DFT results

## InBi4Se7 [P-3m1, #164], biaxially strained by +1% in the (0001) plane
r²SCAN+D3(BJ) results
lattice constant a: 4.190 Å
lattice constant c: 22.53 Å
density: 7.286 g/cm³
mean distance to the nearest neighbour: 2.882 Å
shortest distance from Bi to its first shell of neighbours: 2.843 Å
longest distance from Bi to its first shell of neighbours: 3.130 Å

## MoS3 [Pbcn]
HSE06 hybrid DFT results
calculated band gap: 1.64 eV

## ScTiCu4In2 [I4mm]
optPBE-vdW results
density of states within about 0.4 eV of the Fermi level: 0.683 states/eV per atom

## PdPt2Sb2 [R-3m, #166], -1% uniaxial strain parallel to [11-20]
SG4 results
density of states within about 0.2 eV of the Fermi level: 0.362 states/eV per atom
energy relative to the unstrained cell: 0.327 meV/atom
uniaxial stress, positive in tension: -0.542 GPa

## KPH [P1, #1], under uniaxial strain of +3% in the [100] direction, other dimensions fixed
GW (G0W0 from r²SCAN) results
calculated band gap: 3.79 eV

## L12 Pt3In [Pm-3m], +1.6% uniaxial strain along [110]
OFR2 results
calculated band gap: 0.00 eV
experimental value: unstrained Pt3In (Cu3Au type, Pm-3m): band gap = 0 eV (a metal, no gap)

## Ag3Al5 [Cm, #8]
r2SCAN meta-GGA results
density of states within about 0.2 eV of the Fermi level: 0.239 states/eV per atom

## Li2MgSiTe4 [I-4, #82]
HSE06 hybrid DFT results
energy of formation: -0.75 eV/atom

## Ta6Te [C2/c, #15]
DFT (PBEsol) results
density of states within about 0.4 eV of the Fermi level: 0.691 states/eV per atom
shear modulus (Hill average): 50.15 GPa
Young's modulus (Hill average): 135.7 GPa
Poisson's ratio (Hill average): 0.353
longitudinal speed of sound in a polycrystal: 3.840 km/s
transverse speed of sound in a polycrystal: 1.831 km/s

## PdNi6Sn4 [P3m1, #156]
GAM results
density of states within about 0.4 eV of the Fermi level: 0.579 states/eV per atom

## ordered AgSn0.5Si0.5Te2 [P1, #1], +4.5% uniaxial strain parallel to [010]
DFT (PBEsol) results
lattice constant a: 6.918 Å
lattice constant b: 7.346 Å
lattice constant c: 9.546 Å
density: 6.000 g/cm³
mean distance to the nearest neighbour: 2.627 Å
shortest distance from Te to its first shell of neighbours: 2.475 Å

## Y3PdAg2 [P4/mmm]
WC results
density of states within about 0.2 eV of the Fermi level: 0.722 states/eV per atom

## Au5Pd [P4/mmm, #123]
r2SCAN meta-GGA results
bulk modulus: 158 GPa

## BeHg3SeTe3 [Amm2, #38], pressurized to 1 GPa
r2SCAN meta-GGA results
longest distance from Be to its first shell of neighbours: 2.551 Å
change in volume: -2.049 %

## C12H4P2Se2 [P-1, #2]
HSE06+D3(BJ) results
calculated band gap: 1.19 eV

## Rb2HgSe2 [C2/m, #12], lattice fixed to that of Cs2HgSe2
r2SCAN meta-GGA results
mean distance to the nearest neighbour: 2.960 Å
mean distance from the Rb site to its 8 nearest neighbours: 3.800 Å

## Ba2ZrPbO6 [P4/mmm, #123]
SCAN results
lowest optical phonon at the zone centre (negative if imaginary): 66.88 cm⁻¹

## PbGeSi [P-3m1, #164], (0001) biaxial strain, ε∥ = +2.4%, ε⊥ = 0
HSE06 hybrid DFT results
density of states within about 0.2 eV of the Fermi level: 0.390 states/eV per atom
energy relative to the unstrained cell: 8.566 meV/atom
mean in-plane stress, positive in tension: 1.970 GPa

## NaAlSi [P4/nmm, #129], biaxially strained by +2% in the (001) plane
r2SCAN meta-GGA results
volume: 21.2 Å³/atom
experimental value: unstrained NaAlSi (P4/nmm): volume = 21.03 Å³/atom (diffraction)

## MgHg2S3 [Cc, #9]
PET-OMat-S (machine-learned potential) results
transverse speed of sound in a polycrystal: 1.771 km/s
elastic Debye temperature: 201.1 K

## VW3O8 [Immm, #71], -3.6% uniaxial strain parallel to [001]
r2SCAN meta-GGA results
volume: 10.8 Å³/atom

## K2CeAg2S4 [C2/m, #12], under uniaxial strain of -4.5% in the [001] direction, other dimensions fixed
HSE06 hybrid DFT results
calculated smallest direct gap: 1.724 eV

## Bi2Ga2Te3S3 [Pm]
sX-LDA results
calculated band gap: 0.30 eV

## ZrTiCu [P4/nmm]
r2SCAN meta-GGA results
volume: 17.2 Å³/atom

## chalcopyrite CdSiAs2, under uniaxial strain of +2% in the [001] direction, other dimensions fixed
GLLB-SC results
calculated band gap: 1.18 eV
experimental value: unstrained CdSiAs2 (I-42d): band gap = 1.55 eV

## Cs2O [R-3m, #166]
HSE06 hybrid DFT results
energy of formation: -0.91 eV/atom
experimental value: Cs2O (anti-CdCl2 type, R-3m): formation enthalpy = -346 kJ/mol

## Co2NiCu2 [C2/m], +1% uniaxial strain along [010]
r2SCAN meta-GGA results
density of states within about 0.2 eV of the Fermi level: 0.707 states/eV per atom
spin polarisation near the Fermi level: -60.60 %
largest spin moment on one atom: 1.901 μB

## Ti2PdAg [Fm-3m, #225]
r²SCAN+SOC results
net moment: 0.59 μB/atom

## NdCuIn3 [I4mm, #107]
HSE06 hybrid DFT results
net moment: 0.62 μB/atom

## FeZn12 [Im-3]
HSE12s results
calculated band gap: 0.00 eV

## Mn6Bi2P [P-62m, #189]
MACE-MPA-0 (machine-learned potential) results
lowest optical phonon at the zone centre (negative if imaginary): 80.26 cm⁻¹

## MoW2C [Cmcm]
PET-OMat-S (machine-learned potential) results
remark: without LO-TO splitting
top optical phonon: 558 cm-1